Within GFN1-xTB (tight binding), 6H-SiC (started as P63mc) is found to have an E − E(P3m1) of 2.00 meV per atom.
Within LDA, TiTaTe4 [P-3m1] (-4.5% uniaxial strain along [11-20], other dimensions held) is found to have a density of states within about 0.2 eV of the Fermi energy of 0.605 states/eV per atom, an energy relative to the unstrained structure of 21.24 meV per atom and an axial stress under uniaxial loading (tensile positive) of -6.160 GPa.
La2Pd2ZnSn [Pc] was studied in PBEsol, where its shortest La–X distance (X in the first shell) equals 2.971 angstrom and its largest La–ligand distance in the first coordination shell equals 4.001 angstrom.
Ti2WFe9 [R3m] was studied in PBE, where its max. atomic spin moment ms equals 2.040 μB.
In3Ga2AlN6 [P3m1] (+4.5% shear strain between [11-20] and [1-100]) was studied in PET-OMat-S (machine-learned potential), where its energy relative to the unstrained structure equals 6.493 meV per atom and its stress in shear equals 3.336 GPa.
Within r2SCAN, RbBF4 [Cmcm] is found to have a ΔHf of -3.23 eV/atom. Experimentally, RbBF4 (Pnma) has a formation enthalpy of -1880 kJ/mol (298.15 K, National Bureau of Standards critical evaluation of thermochemical measurements).
ZrCoAuIn [P4mm] was studied in PBE, where its cell volume per atom equals 18.2 A^3/atom.
Within PBE, In2AlP3 [P3m1] (-0.8% uniaxial strain along [0001]) is found to have a cell volume per atom of 24.3 A^3/atom.
Within rev-vdW-DF2, PdTeSe [P3m1] (-1% biaxial strain in the (11-20) plane) is found to have a cell volume per atom of 22.6 A^3/atom.
LiMgN [Pnma] (-3% biaxial strain in the (100) plane) was studied in PBEsol, where its cell volume per atom equals 9.9 A^3/atom.
Within PET-OMAD-S (machine-learned potential), La4Y2O9 [C2/m] (-0.8% biaxial strain in the (001) plane) (remark: doubtful: it relaxed to a cell whose proportions differ from the given one's by over 8%) is found to have an energy relative to the unstrained structure of 1.336 meV per atom and a mean in-plane stress (negative in compression) of -1.694 GPa.
Within PBE, TiMoN2 [P-3m1] (+3% uniaxial strain along [1-100], other dimensions held) is found to have a density of states within about 0.2 eV of the Fermi energy of 0.338 states/eV per atom, an average Fermi velocity of 3.288 10⁵ m/s, an energy relative to the unstrained structure of 13.54 meV per atom and an axial stress under uniaxial loading (tensile positive) of 14.36 GPa.
Within BLYP, FeCoPdNi [Pmmm] (-3% uniaxial strain along [010]) is found to have a net magnetic moment μ of 1.37 μB per atom. In experiments on unstrained Fe0.25Co0.25Ni0.25Pd0.25 (alloy, Fm-3m), the saturation moment per atom is 1.478 μB (magnetization isotherm at 50 K).
hcp Zn (+2% uniaxial strain along [0001], other dimensions held) was studied in LDA, where its density of states within about 0.2 eV of the Fermi energy equals 0.194 states/eV per atom.
SnZnTe2 [P4/mmm] was studied in LDA, where its cell volume per atom equals 24.6 A^3/atom.
Within r2SCAN+rVV10, PdN6H12O4 [C2/m] (on the lattice of NiN6H12O4) (remark: doubtful: the cells may be in different spin or electronic states, so their differences needn't come from the stated change) is found to have a density of states within about 0.4 eV of the Fermi energy of 0.222 states/eV per atom.
Within r2SCAN, Heusler FeCo2Ge [Fm-3m] is found to have a min. optical phonon freq. at Γ (imag. as negative) of 216.3 cm⁻¹.
Within vdW-DF-cx, MnS [Cmc2_1] (-0.5% uniaxial strain along [001]) is found to have a net magnetic moment μ of 0.00 μB per atom.
Within WC, hexagonal close-packed Ni (remark: doubtful) is found to have an average Fermi velocity of 2.100 10⁵ m/s.
Within r2SCAN+D3(BJ), CuGaO2 [I4mm] (at 8 GPa) is found to have a unit-cell parameter a of 3.850 angstrom, a c lattice constant of 6.132 angstrom, a volumetric mass density of 6.038 g/cm3, a mean NN distance of 1.950 angstrom, a shortest Cu–X distance (X in the first shell) of 1.941 angstrom and a largest Cu–ligand distance in the first coordination shell of 1.941 angstrom. As measured, CuGaO2 (R-3m) at ambient pressure has a density of 6.034 g/cm³ (X-ray).
ordered GaTe0.75S0.25 [P3m1] (-1% biaxial strain in the (0001) plane) was studied in PET-OMat-S+D3(BJ) (machine-learned potential), where its min. optical phonon freq. at Γ (imag. as negative) equals 18.52 cm⁻¹.
Sc2AlN3 [C2/m] was studied in PET-OMat-S (machine-learned potential) (remark: without LO-TO splitting), where its maximum zone-center phonon frequency (no LO-TO splitting) equals 697 cm⁻¹.
Ti4Nb2C3N3 [Pm] (+0.8% biaxial strain in the (001) plane) was studied in PBEsol, where its density of states within about 0.4 eV of the Fermi energy equals 0.336 states/eV per atom, its energy relative to the unstrained structure equals 2.082 meV per atom and its mean in-plane stress (negative in compression) equals 4.290 GPa.
CaF2 [Fm-3m] (-0.5% uniaxial strain along [001]) was studied in MACE-MPA-0 (machine-learned potential), where its cell volume per atom equals 14.1 A^3/atom. In the lab, unstrained CaF2 (Fm-3m) shows a volume of 13.50 Å³/atom (100 K, diffraction).